Task: estimate the r²SCAN+rVV10 result for ZrF2 (space group P63/mmc).
Answer: density 5.29 g/cm³, energy relative to competing phases 239 meV/atom and cohesive energy per atom 5.75 eV per atom

Q: What does r²SCAN+rVV10 give for the (101) surface plane of Rb5Zr4F21 (space group P21)?
A: The γ_surf is 0.35 J m⁻².

Q: What does r²SCAN give for CuGa3O6 (space group C2/m)?
A: The total magnetic moment per atom is 0.00 μ_B/atom.

Task: estimate the r²SCAN+U result for Fe2MoO6 (space group C2).
Answer: largest atom-resolved magnetic moment 3.87 μB and magnetization 0.00 T

Task: estimate the r²SCAN result for In2WN4 (space group P31).
Answer: formation enthalpy -0.17 eV per atom

Q: What does r²SCAN give for Hf6V2Ge (space group P-62m)?
A: The total magnetic moment per atom is 0.40 μ_B/atom.

Task: estimate the r²SCAN result for Ti2NbMo (space group Imm2).
Answer: G 51 GPa and E 137 GPa

Q: What does r²SCAN give for the (212) surface of BaAl2I8 (space group P-4n2) (remark: perhaps lowered by a distortion)?
A: The γ_surf is 0.09 J m⁻².

Q: What does r²SCAN give for MgMn2Pd3 (space group P2/m)?
A: The formation enthalpy is -0.58 eV per atom.

Q: What does r²SCAN give for NaCaFe2Te4 (space group P2/m)?
A: The density is 5.28 g/cm³, the energy relative to competing phases is 172 meV/atom and the cohesive energy per atom is 3.29 eV per atom.

Q: What does UppASD on a fit to orders in HSE06 give for SrFe4O7 (space group P63/m) (couplings: orders-hse06, transition: Néel, kelvin: 300)?
A: The maximum magnon frequency ν_max (T = 300 K) is 27.2 THz, the highest-energy magnon linewidth at 300 K is 1.6 THz and the Néel temperature used in the spin-dynamics simulation is 1023 K.

Task: estimate the HSE06 result for K6Ag6BrF23 (space group Cm).
Answer: calculated minimum direct band gap 2.27 eV and calculated SOC-corrected band gap 2.13 eV

Q: What does r²SCAN+D4 give for S6O18 (space group R-3) (species: O2, start: crystal)?
A: The mass loss as O2 in the first decomposition step is 20.0 %.

Q: What does PBEsol give for NbCoPd4 (space group Amm2)?
A: The formation enthalpy is -0.24 eV per atom.

Task: estimate the r²SCAN+rVV10 result for pyrite IrSe2.
Answer: atomic volume 18.3 Å3/atom
Experimentally, IrSe2 (Pnma) has a volume of 19.35 Å³/atom (diffraction).

Q: What does r²SCAN+rVV10 give for CsTl3Cd6Te8 (space group P-3m1)?
A: The bulk elastic modulus is 28 GPa.

Q: What does r²SCAN give for Ag2Th2N2TeSe (space group R3m)?
A: The formation enthalpy is -1.30 eV per atom.

Task: estimate the r²SCAN result for K2LiSb3O9 (space group P-3).
Answer: density 4.68 g/cm³, energy relative to competing phases 19 meV/atom and cohesive energy per atom 4.19 eV per atom

Q: What does r²SCAN give for Au2Si3Bi (space group P-1)?
A: The total magnetic moment per atom is 0.00 μ_B/atom.

Task: estimate the r²SCAN result for NbSi (space group Cmcm).
Answer: atomic volume 15.3 Å3/atom

Q: What does r²SCAN give for Cs2CI (space group I-42d)?
A: The bulk elastic modulus is 13 GPa.

Task: estimate the r²SCAN result for Mg3Co4Ge3 (space group I4/mmm).
Answer: atomic volume 13.9 Å3/atom

Task: estimate the r²SCAN+U result for Ba6Ni3ScHfRuO18 (space group R3m).
Answer: density 6.77 g/cm³

Task: estimate the HSE06 result for PbNi4O8 (space group P-1).
Answer: calculated minimum direct band gap 1.60 eV, density 5.76 g/cm³ and energy relative to competing phases 179 meV/atom